NaAlO2 (space group I-42d) by HSE06 => mass per unit volume 2.787 g cm⁻³, mean nearest-neighbour distance 1.910 Å, a 5.015 Å, lattice constant c 7.768 Å, average of the 4 shortest interatomic distances from the Na site 2.353 Å; vs experimental value: NaAlO2 (β, Pna21): density = 2.74 g/cm³
Al3CoRu2 (space group P-3m1) by AM05 => formation energy per atom -0.6 eV per atom
IrCoRuW (space group Pmmm) by HSE06 => calculated band gap Eg 0.0 eV
IrAuS2 (space group R-3m) by LDA => atomic volume 18 Å^3/atom
InSc2YN (space group P4/mmm) by PET-OMAD-S (machine-learned potential) => K0 101 GPa
GeGa2O4 (space group Ama2), +2% biaxial strain in (010), no Poisson relaxation by r2SCAN => ΔE vs. the undeformed cell 6.052 meV per atom, mean in-plane stress σ∥ (positive = tensile) 3.196 GPa
ZnIrCu2 (space group P4/mmm) by PBEsol+SOC => density of states within about 0.2 eV of the Fermi energy 0.487 states/eV per atom
Bi2Ni2LaMg (space group P-3m1) by PBEsol (remark: without LO-TO splitting) => top zone-centre optical mode 229 1/cm
SnTiO4 (space group I-4m2) by r2SCAN => atomic volume 13 Å^3/atom
Sn3GeS8 (space group C2) by r2SCAN => orientationally averaged electronic relative permittivity εr,∞ 5.101, direction-averaged n(0) 2.259
MoBiN3 (space group Cmcm) by HSE06 => softest optical mode frequency at q = 0 (negative if unstable) -36.60 1/cm
W2GaSi3 (space group P4mm) by HSE03 => density of states within about 0.2 eV of the Fermi energy 0.279 states/eV per atom
SnHf2 (space group I4/mmm) by r2SCAN+rVV10 => formation energy per atom -0.4 eV per atom
wurtzite aluminum nitride (space group P63mc), under +1.5% shear between [1-100] and [11-20] by PET-OMat-S (machine-learned potential) => ΔE vs. the undeformed cell 0.932 meV per atom, shearing stress (τ) 1.871 GPa
NaZrAsO5 (space group C2/c) by PBEsol => softest optical mode frequency at q = 0 (negative if unstable) 52.97 1/cm, orientationally averaged electronic relative permittivity εr,∞ 3.642, direction-averaged n(0) 1.908
In3GaAs4 (space group Pmn21) by PBEsol => atomic volume 27 Å^3/atom
AuIn3Sb2Te2 (space group P-4m2) by r2SCAN+SOC => formation energy per atom -0.3 eV per atom
Cs2ThCl4Br2 (space group C2/m) by SevenNet-0+D3(BJ) (machine-learned potential) => atomic volume 35 Å^3/atom
Ti3ZnAl2 (space group Cmmm) by r2SCAN => room-temperature resistivity 26 μΩ-cm
Ge2SnS2Te (space group P3m1) by PBEsol (remark: doubtful: it relaxed to a cell whose proportions differ from the given one's by over 8%) => K0 47 GPa
AlCu2Pt (space group P4/mmm) by HSE06 => density of states within about 0.2 eV of the Fermi energy 0.290 states/eV per atom, avg. Fermi velocity vF 8.802 10⁵ m/s
Eu2HfZrP4 (space group P2/m) by PBEsol (remark: not the ground state) => atomic volume 20 Å^3/atom
CdAg2GeTe4 (space group I-4) by PBEsol => atomic volume 31 Å^3/atom
Mg4CsP2As (space group P4/mmm) by LAK => reciprocal of the direction-averaged inverse hole effective mass 1.373 m_0
HfSc2Te4 (space group Cmmm) by HSE06 (remark: without LO-TO splitting) => top zone-centre optical mode 235 1/cm
TiAg3F7 (space group Cm), lattice parameters set to Ag3HfF7 values by LC-ωPBE => calculated Eg^dir 9.836 eV
barium metatantalate (space group P4/mmm), lattice parameters set to SrTa2O6 values by MACE-MPA-0 (machine-learned potential) => softest optical mode frequency at q = 0 (negative if unstable) 62.34 1/cm
SnAu4In3 (space group Im-3m), lattice parameters set to Mg3Au4Sn values by PBEsol => density of states within about 0.2 eV of the Fermi energy 0.380 states/eV per atom
SnPt (space group P213) by r2SCAN => atomic volume 20 Å^3/atom; vs experimental value: SnPt (P63/mmc): volume = 19.81 Å³/atom (diffraction)
Al2In3P5 (space group I-4m2) by GFN1-xTB (tight binding) => atomic volume 24 Å^3/atom
Ga2WTi5 (space group I4/mmm) by r2SCAN => atomic volume 16 Å^3/atom
SnTiZrS6 (space group P3m1), uniaxial strain ε = +2% along [11-20] by PET-OMAD-S+D3(BJ) (machine-learned potential) => atomic volume 20 Å^3/atom